{"compound": "Tc2Fe2Mn2O9", "space_group": "No. 165", "method": "r2SCAN", "net magnetization [μB/atom]": 0.00}
{"compound": "Sc2S3", "space_group": "Fddd", "method": "r2SCAN", "net magnetization [μB/atom]": 0.00}
{"compound": "V2O5", "space_group": "No. 14", "method": "r2SCAN", "net magnetization [μB/atom]": 0.00}
{"compound": "AgFeO(SeO3)", "space_group": "Pbca", "method": "r²SCAN+U+rVV10", "net magnetization [μB/atom]": 0.00}
{"compound": "C15 Fe2Sc", "observed": "Fe2Sc (P63/mmc): net moment 0.773 μB/atom (at 4 K, from magnetisation isotherms, on a powder)", "method": "r2SCAN", "net magnetization [μB/atom]": 1.11}
{"compound": "Mo3Ge2", "space_group": "No. 67", "method": "r2SCAN", "net magnetization [μB/atom]": 0.00}
{"compound": "Sc5C2", "space_group": "No. 12", "method": "r2SCAN", "net magnetization [μB/atom]": 0.00}
{"compound": "BaHg2(AsO4)2", "space_group": "C2/m", "method": "r2SCAN", "net magnetization [μB/atom]": 0.00}